{"compound": "In4Al2AsPSb4", "space_group": "C2, No. 5", "method": "PBEsol", "remark": "without LO-TO splitting", "highest Γ-point phonon frequency [cm⁻¹]": 337}
{"compound": "Ti2Co2Ag", "space_group": "Immm, No. 71", "method": "r2SCAN", "remark": "doubtful", "total magnetic moment per atom [Bohr magnetons per atom]": 0.1}
{"compound": "BaLaNi2Sb2", "space_group": "P-3m1, No. 164", "method": "PBEsol+DMFT", "largest lasting magnetic moment of any d shell in the paramagnetic regime [μB]": 0.133, "largest instantaneous d-shell magnetic moment [μB]": 0.951, "mass enhancement factor": 1.416}
{"compound": "Pd5In", "space_group": "Cmmm, No. 65", "method": "PBEsol", "mean density of states in a window of roughly ±0.2 eV centred on EF [states/eV per atom]": 0.907, "shear modulus (VRH average) [GPa]": 54.60, "E_VRH [GPa]": 149.0, "VRH Poisson's ratio": 0.365, "polycrystalline P-wave velocity [km/s]": 4.672, "transverse acoustic velocity vT in polycrystalline form [km/s]": 2.155}
{"compound": "Al7P3As2Sb2", "space_group": "R3m, No. 160", "method": "r2SCAN", "minimum optical phonon frequency ω_min at the Γ point (imaginary modes negative) [cm⁻¹]": 39.57, "isotropic average of the lattice thermal conductivity tensor at 300 K [W/(m·K)]": 28.15, "lattice thermal conductivity perpendicular to the c axis at 300 K [W/(m·K)]": 34.71, "average κL at 300 K (isotopically pure) [W/(m·K)]": 28.36}
{"compound": "Zr3Sn", "space_group": "Pmmn", "method": "HSE06", "calculated bandgap energy [eV]": 0.0, "experiment": "Zr3Sn (A15, Pm-3n): band gap = 0 eV (a metal, no gap)"}
{"compound": "MgBeSe2", "space_group": "P-4m2, No. 115", "method": "PET-OMAD-S (machine-learned potential)", "shear modulus (VRH average) [GPa]": 25.25, "E_VRH [GPa]": 66.20, "highest zone-center phonon frequency of the computed cell [cm⁻¹]": 507.4, "VRH Poisson's ratio": 0.311, "polycrystalline P-wave velocity [km/s]": 4.953, "transverse acoustic velocity vT in polycrystalline form [km/s]": 2.594}
{"compound": "KNa2TlBr3Cl", "space_group": "Pm, No. 6", "method": "HSE06", "highest zone-center phonon frequency of the computed cell [cm⁻¹]": 165.0, "mixing energy relative to KNa2TlCl4 and KNa2TlBr4 in the P2/m structure [meV per atom]": 3.992}
{"compound": "Ca2BiNbO6", "space_group": "C2/m", "method": "TPSSh", "calculated bandgap energy [eV]": 2.6}
{"compound": "SrOsRuO6", "space_group": "P312", "method": "r2SCAN", "atomic volume [Å^3/atom]": 14}
{"compound": "Ba3SrAsSe2I", "space_group": "Pm, No. 6", "method": "HSE06", "calculated bandgap energy [eV]": 1.1}
{"compound": "ordered Mg0.8Cd0.2Te", "space_group": "I-4m2, No. 119", "method": "LDA", "calculated Eg (direct) [eV]": 1.909}
{"compound": "HfTiZnIn", "space_group": "P4mm, No. 99", "system": "+2.4% biaxial strain in the (001) plane", "method": "HSE06", "minimum optical phonon frequency ω_min at the Γ point (imaginary modes negative) [cm⁻¹]": 101.3}
{"compound": "K2Na2SnO4", "space_group": "C2/m", "system": "on the lattice of K2Na2PbO4", "method": "SCAN", "calculated Eg (direct) [eV]": 1.643}
{"compound": "Hg3NI3", "space_group": "Pm, No. 6", "method": "PBEsol", "incompressibility [GPa]": 27}
{"compound": "corundum divanadium trioxide", "space_group": "R-3c, No. 167", "system": "-3% biaxial strain in the (10-10) plane", "method": "PBEsol", "lattice parameter c [Å]": 13.80, "ρ [g/cm^3]": 5.450, "average nearest-neighbor distance ⟨dNN⟩ [Å]": 1.919, "smallest first-neighbour distance of oxygen [Å]": 1.918, "first-shell O bond distance (max.) [Å]": 2.010, "out-of-plane strain ε⊥ for the (10-10) orientation [%]": 3.679, "experiment": "unstrained V2O3 (R-3c): density = 4.87 g/cm³ (293 K); unstrained V2O3 (corundum, R-3c): c = 14.002 Å (298 K)"}
{"compound": "RbGaBr6", "space_group": "P1, No. 1", "method": "PBEsol", "shear modulus (VRH average) [GPa]": 2.36, "E_VRH [GPa]": 6.17, "VRH Poisson's ratio": 0.309, "polycrystalline P-wave velocity [km/s]": 1.570, "transverse acoustic velocity vT in polycrystalline form [km/s]": 0.825}
{"compound": "CdHg3ZnSe5", "space_group": "Imm2", "method": "PBEsol", "shear modulus (VRH average) [GPa]": 16.30, "E_VRH [GPa]": 44.42, "VRH Poisson's ratio": 0.363, "polycrystalline P-wave velocity [km/s]": 3.253, "transverse acoustic velocity vT in polycrystalline form [km/s]": 1.510, "Debye temperature (elastic) [K]": 168.2}
{"compound": "PbHgSe2", "space_group": "P3m1, No. 156", "method": "PBEsol+D3(BJ)", "remark": "doubtful: it includes the strain energy of another functional's geometry", "formation energy per atom [eV/atom]": -0.1}
{"compound": "Ag2NiAl3", "space_group": "P4/mmm, No. 123", "method": "PBEsol", "remark": "without LO-TO splitting", "highest Γ-point phonon frequency [cm⁻¹]": 341}
{"compound": "WTi4C5", "space_group": "P-6m2, No. 187", "method": "HSE06", "remark": "doubtful: it includes the strain energy of another functional's geometry", "formation energy per atom [eV/atom]": -0.2}
{"compound": "L12 VPt3", "system": "+1% uniaxial strain along [111]", "method": "r2SCAN", "unit cell dimension a [Å]": 3.905, "ρ [g/cm^3]": 17.75, "average nearest-neighbor distance ⟨dNN⟩ [Å]": 2.749, "smallest first-neighbour distance of platinum [Å]": 2.749, "first-shell Pt bond distance (max.) [Å]": 2.772, "mean lateral strain ε_lat [%]": -0.252, "experiment": "unstrained VPt3 (Pm-3m): a = 3.87 Å (diffraction)"}
{"compound": "Ir2Ru", "space_group": "Immm", "method": "LDA (VWN)", "mean density of states in a window of roughly ±0.2 eV centred on EF [states/eV per atom]": 0.875, "average electron speed at the Fermi level [10⁵ m/s]": 6.014}
{"compound": "YCu4Zn2", "space_group": "I4/mmm, No. 139", "method": "SevenNet-0 (machine-learned potential)", "remark": "without LO-TO splitting", "highest Γ-point phonon frequency [cm⁻¹]": 248}
{"compound": "ordered In0.2Al0.8Sb", "space_group": "I-4, No. 82", "method": "LAK", "atomic volume [Å^3/atom]": 32}
{"compound": "ordered In0.25Al0.75P0.75As0.25", "space_group": "Pmm2, No. 25", "system": "at 4.5 GPa", "method": "r²SCAN+D4", "total (electronic + ionic) dielectric constant": 10}
{"compound": "BaZn2SnGe", "space_group": "Imm2", "method": "PET-MAD-S 1.6 (machine-learned potential)", "atomic volume [Å^3/atom]": 24}
{"compound": "LaNbSe4", "space_group": "P2/c", "method": "r2SCAN", "me* [m₀]": 1.11}
{"compound": "WPt2", "space_group": "Immm", "system": "-0.75% uniaxial strain along [100]", "method": "PET-OMAD-S (machine-learned potential)", "atomic volume [Å^3/atom]": 15}
{"compound": "3C-carborundum", "method": "EDIP (force field)", "atomic volume [Å^3/atom]": 10, "experiment": "volume = 10.35 Å³/atom (diffraction)"}
{"compound": "Ti2Ni", "space_group": "I4/mcm", "method": "PET-OMat-S (machine-learned potential)", "remark": "without LO-TO splitting", "highest Γ-point phonon frequency [cm⁻¹]": 306}
{"compound": "scheelite scandium orthovanadate", "system": "-1.5% biaxial strain in the (001) plane", "method": "PET-OMat-S (machine-learned potential)", "atomic volume [Å^3/atom]": 11, "experiment": "unstrained ScVO4 (I41/amd): volume = 11.79 Å³/atom (296 K, diffraction)"}